First-principles data

When PbMgSSe (No. 25) is calculated with PET-MAD-S 1.6 (machine-learned potential) (remark: without LO-TO splitting), the highest-frequency Γ mode without LO–TO splitting is 313 cm-1.

When AgCu2Sb (P3m1) is calculated with PBE, the a is 4.349 Å, the lattice parameter c is 12.94 Å, the calculated density is 8.382 g/cm^3, the average distance from each atom to its closest neighbor is 2.631 Å, the d_min(Ag–first shell) is 2.533 Å and the distance from silver to the furthest atom in its first coordination sphere is 3.273 Å.

We ran PET-MAD-S 1.6 (machine-learned potential) on fcc Ca and found that its compression modulus is 18 GPa. When it is measured, the bulk modulus is 17 GPa (fcc).

We ran GFN1-xTB (tight binding) on SiC (No. 187) and found that its compression modulus is 198 GPa. Experimentally, SiC (3C zinc blende, F-43m) has a bulk modulus of 237 GPa (powder XRD in diamond anvil cell).

We ran PBEsol on a sheet of TeMoO6 (+4.5% biaxial strain in its plane) and found that its average distance from each atom to its closest neighbor is 1.825 Å and its out-of-plane distance between the outermost atoms is 6.095 Å.

When ScGa2Al3N6 (No. 8) is calculated with PBE, the calculated density is 4.157 g/cm^3, the average distance from each atom to its closest neighbor is 1.924 Å, the a is 16.83 Å, the b-axis length is 3.220 Å, the lattice parameter c is 5.152 Å and the lattice parameter β (conventional cell) is 90.36 °.

When CdHgTe2 (No. 156) (+1.2% uniaxial strain along [1-100]) is calculated with PET-OMAD-S (machine-learned potential), the cell volume per atom is 34.5 Å^3/atom.

We ran PBEsol on SrBi2 (No. 63) and found that its cell volume per atom is 32.3 Å^3/atom.

We ran LDA on a 2D slab of NbSSe (+4.5% uniaxial strain in its plane, at right angles to a shortest lattice vector, other dimensions held) (remark: doubtful) and found that its work function is 5.95 eV.

When Mg3FeAl9As5 (No. 189) is calculated with PBE, the net spin moment is 0.00 Bohr magnetons per atom.

We ran r2SCAN on ScB2 (No. 191) (on the lattice of YB2) and found that its minimum optical phonon frequency ω_min at the Γ point (imaginary modes negative) is 255.9 cm-1.

We ran HSE06 on cubic perovskite PbHfO3 and found that its theoretical VBM–CBM gap is 3.52 eV. Experiment gives PbHfO3 (perovskite, Pbam) a band gap of 3.4 eV (optical measurement).